First-principles data

In experiments on KZnF3 (Pm-3m), the bulk modulus is 77.6 GPa (from measured elastic constants). vdW-DF3-opt2 predicts that perovskite potassium zinc trifluoride has a bulk elastic modulus of 79 GPa.
Experimentally, Bi2S3 (Pnma) has a bulk modulus of 36.6 GPa (pressure-volume equation of state). vdW-DF-cx, Reuss's bound, as under hydrostatic pressure gives orthorhombic bismuth trisulfide a bulk elastic modulus of 40 GPa.
Experimentally, Fe3Al (Fm-3m) has a bulk modulus of 136 GPa (298 K, isothermal). LDA predicts that D03-ordered triiron aluminide has a bulk elastic modulus of 235 GPa.
In the lab, Fe3P (I-4) shows a bulk modulus of 162.1 GPa (single crystal, 300 K, single-crystal XRD in a diamond anvil cell with neon). r2SCAN, Reuss's bound at 300 K predicts that schreibersite (triiron phosphide) has a bulk elastic modulus of 160 GPa.
In experiments on YB6 (Pm-3m), the bulk modulus is 165.9 GPa (cubic CaB6-type, 300 K, synchrotron X-ray diffraction in diamond anvil cell). optB86b-vdW gives cubic yttrium hexaboride [Pm-3m] a bulk elastic modulus of 170 GPa.
In the lab, HfGeO4 (I41/a) shows a bulk modulus of 242 GPa (high-pressure angle-dispersive powder X-ray diffraction). vdW-DF2 predicts that tetragonal hafnium germanate [I4₁/a] has a bulk elastic modulus of 193 GPa.
In the lab, CuGaTe2 (I-42d) shows a bulk modulus of 44 GPa (chalcopyrite). BLYP gives chalcopyrite copper gallium ditelluride a bulk elastic modulus of 38 GPa.
Experiment gives Be4Si2O7(OH)2 (Cmc21) a bulk modulus of 70 GPa (bertrandite, single crystal, isothermal, static compression). PET-OMat, Reuss's bound at 300 K, on a structure that the potential relaxed and DFT didn't gives orthorhombic Be₄Si₂O₇(OH)₂ [Cmc2₁] a bulk elastic modulus of 73 GPa.
Measurements on CaCO3 (R-3c) find a bulk modulus of 67 GPa (powder, synchrotron X-ray diffraction to 1.75 GPa). RPBE, Reuss's bound, as under hydrostatic pressure predicts that calcite calcium carbonate [R-3c] has a bulk elastic modulus of 62 GPa.
As measured, Ti2GaN (P63/mmc) has a bulk modulus of 189 GPa (anvil cell compression). B3LYP gives Ti₂GaN MAX phase a bulk elastic modulus of 165 GPa.
As measured, TiCo (Pm-3m) has a bulk modulus of 154 GPa. HSE06+D3 gives B2 TiCo [Pm-3m] a bulk elastic modulus of 169 GPa.
When ZnS (P63mc) is measured, the bulk modulus is 76 GPa (single crystal). PBE+D3 gives wurtzite ZnS [P63mc] a bulk elastic modulus of 76 GPa.
As measured, Cd (P63/mmc) has a bulk modulus of 46 GPa (hcp, polycrystal, 300 K, isothermal, third-order Birch-Murnaghan fit, high-pressure x-ray diffraction). vdW-DF-cx predicts that hcp elemental cadmium [P6₃/mmc] has a bulk elastic modulus of 56 GPa.
When Mo (Im-3m) is measured, the bulk modulus is 273 GPa (bcc, powder, 300 K, synchrotron XRD in diamond anvil cell). optB86b-vdW gives bcc molybdenum a bulk elastic modulus of 270 GPa.
Experiment gives Ca2MgSi2O7 (P-421m) a bulk modulus of 93.5 GPa (powder, synchrotron X-ray diffraction). PBE0 gives akermanite dicalcium magnesium disilicate a bulk elastic modulus of 94 GPa.
Experimentally, Mg3Bi2 (P-3m1) has a bulk modulus of 37 GPa (trigonal CaAl2Si2-type, 300 K, equation of state fit to powder XRD). optB88-vdW gives α-trimagnesium dibismuthide a bulk elastic modulus of 37 GPa.